DFT results

Experiment gives GaInS3 (Cmc21) a = 3.811, b = 19.06, c = 6.194 Å (on the paper's own axes). r2SCAN+D3(BJ) gives GaInS$_3$ (space group #36) a lattice parameter a of 3.762 Å, a cell parameter along the b axis of 19.23 Å, a lattice parameter c of 6.154 Å, a D$_{calc}$ of 4.188 g cm⁻³ and a mean NN distance of 2.327 Å.